Cu2ZrSc (space group P4/mmm, tetragonal), (110) slab, t_film = 6.8 Å; PBEsol; D(E) averaged from about 0.2 eV below to about 0.2 eV above EF 1.141 states/eV per atom
ZnAsS (space group Pnma, orthorhombic), (010) slab, t_film = 3.7 Å; r2SCAN; ionisation energy 5.19 eV
Nb5CN4 (space group I4/m); PET-OMat-S (machine-learned potential); elastic tensor component C44 88.72 GPa; Poisson's ratio (Hill) 0.318; isotropic aggregate VP 7.460 km/s; polycrystalline transverse sound velocity 3.852 km/s; Debye temperature ΘD from the average sound velocity 574.3 K
ordered W0.5Mo0.5S2 (space group Pmma, orthorhombic), sheet, 1L; rev-vdW-DF2; EA 4.06 eV
C15 Zn2Mg (space group Fd-3m, cubic), V_{Zn}[0], supercell size: 24 atoms, chemical potential limit: Mg-rich; PBEsol; formation energy E_f 0.41 eV
α-AlLiO2; r2SCAN+D3(BJ)-ATM; mean atomic volume 7.9 Å^3/atom; vs measured: AlLiO2 (P41212): volume 10.52 Å³/atom (diffraction)
AuPt3 (space group Pm-3m, cubic); r2SCAN (remark: doubtful); mixing energy relative to Pt and Au in the Fm-3m structure 58.29 meV per atom
InScGe2O7 (space group C2, monoclinic); HSE06; calculated band gap Eg 4.46 eV
ordered Hf0.5Zr0.25Ti0.25O2 (space group P2, monoclinic); HSE06; calculated band gap Eg 4.51 eV
WO2, (100) film, t ≈ 10 Å, outermost O atoms replaced with S; PBE; work function Φ 4.76 eV
LiPS3 (space group C2/m), (110) surface, 16.9 Å film; vdW-DF2; ionisation energy 6.42 eV
aurivilliusite (Hg2OI); vdW-DF-cx (remark: doubtful: it includes the strain energy of another functional's geometry); formation enthalpy -0.53 eV per atom
ordered PbTe0.75S0.25 (space group Pm-3m, cubic); PBE; mean atomic volume 34.0 Å^3/atom
alpha-SnSe (space group Pnma); HSE06@PBE; calculated minimum vertical band gap 1.116 eV; vs measured: smallest direct gap 1.05 eV (orthorhombic layered Pmcn, 300 K, polarised white-light reflection/transmission)
AlSc6YN8 (space group Fm-3m, cubic); PET-MAD-S 1.6 (machine-learned potential); formation enthalpy -2.04 eV per atom
MgO, (110) slab, t_film = 9.0 Å; PBE; surface energy γ 2.13 J m⁻²; vs measured: MgO (Fm-3m): mean surface energy 1 J/m² (298 K, in vacuum)
CuCo (space group R-3m, rhombohedral); PET-OMat-S (machine-learned potential); softest optical mode frequency at q = 0 (negative if unstable) 126.6 cm-1
Ni3CoSi4 (space group R3, rhombohedral), Ge_{Si} (next to 1 Co, 6 Ni and 6 Si), site fraction 1/16; r2SCAN; D(E) averaged from about 0.4 eV below to about 0.4 eV above EF 0.292 states/eV per atom
In (space group I4/mmm, tetragonal), (001) slab, t_film = 6.7 Å; PBEsol (remark: doubtful); D(E) averaged from about 0.2 eV below to about 0.2 eV above EF 0.423 states/eV per atom
cinnabar-type CdTe, P_{Te}, site fraction 1/12; PBE+D3(BJ) (remark: doubtful); substitution energy E_sub 1.38 eV
Sb2Te3 (space group R-3m), sheet, 2 layers; HSE06+D3(BJ); ionisation energy 4.87 eV
NaNCO (space group R3m, rhombohedral), V_{Na}[0], pure-element reservoirs, 32-atom supercell; SevenNet-l3i5 (machine-learned potential); formation energy E_f 3.89 eV
ordered In0.5Al0.5P0.5Sb0.5 (space group P3m1, trigonal), (11-20) slab, t_film = 8.5 Å; PBE; ionisation energy 4.88 eV
Zn2PdAu (space group Fm-3m, cubic), (110) slab, t_film = 8.8 Å; PBEsol (remark: doubtful); D(E) averaged from about 0.2 eV below to about 0.2 eV above EF 0.382 states/eV per atom